compound & symmetry & theory & result & measured \\
\hline
CsIO3 & R3m & HSE06 & theoretical band gap 4.3 eV & band gap 4.2 eV (powder) \\
ZrPd9Cu2 & P4/mmm & r²SCAN & unscreened plasma energy of free electrons 3.73 eV; least unscreened plasma energy over polarisations 3.58 eV; lowest plasmon 8.50 eV; plasmonic quality −ε1/ε2 at 633 nm 0.26; sunlight absorbed by an opaque piece 35 %; daylight through a 10 nm film 20 % & - \\
BaPtSn₂ & R3̄m & r²SCAN & states at Fermi level with spin-orbit coupling 0.35 per eV per atom & - \\
(NH₄)₂Fe₃(P₂O₇)₂·2H₂O & P2₁/c & r²SCAN+U+rVV10 & effective density of valence states at 300 K 1.6e+21 per cm³; distance to the next valence band of its spin 0.02 eV & - \\
Ba₂GdZrO₆ & C2/m & r²SCAN & nearest neighbours (Zr–O) 2.10 Å; nearest neighbours (Gd–O) 2.25 Å; nearest neighbours (Ba–O) 2.71 Å & - \\
CaY₂Al & Immm & r²SCAN & permittivity at 633 nm (ε1) 0.26; permittivity at 633 nm (ε2) 15 & - \\
Ba₂B₅O₉Cl & Pnn2 & r²SCAN & electrons per atom (filled shells, Ba 5p) 5.9; band centre from the valence band top (filled shells, Ba 5p) -10.08 eV; electrons per atom (filled shells, B 2p) 1.1; band centre from the valence band top (filled shells, B 2p) -5.09 eV; electrons per atom (filled shells, O 2p) 5.0; band centre from the valence band top (filled shells, O 2p) -2.85 eV & - \\
LiTaSiO5 & P21/c & r²SCAN & nearest neighbours (Si–O) 1.62 Å; nearest neighbours (Ta–O) 1.89 Å; nearest neighbours (Li–O) 1.93 Å & - \\
CsTc(PO₄)₂ & R3̄ & HSE06 & theoretical band gap 1.0 eV & - \\
AlB12H12 & P-1 & r²SCAN+rVV10 & electrons per atom (filled shells, Al 3p) 1.1; band centre from the valence band top (filled shells, Al 3p) -5.81 eV; electrons per atom (filled shells, B 2p) 2.4; band centre from the valence band top (filled shells, B 2p) -5.04 eV; electrons per atom (filled shells, H 1s) 0.9; band centre from the valence band top (filled shells, H 1s) -5.00 eV & - \\
BaP₂O₆ (barium metaphosphate) & P2₁/c & r²SCAN & elastic constant (C11) 74.8 GPa; elastic constant (C12) 49.9 GPa; elastic constant (C13) 30.6 GPa; elastic constant (C22) 107 GPa; elastic constant (C23) 50.2 GPa; elastic constant (C33) 105 GPa & - \\
Ca₂PdPtZn & Imm2 & r²SCAN & resistivity times mean free path along worst axis 19.2 ×10⁻¹⁶ Ω m² & - \\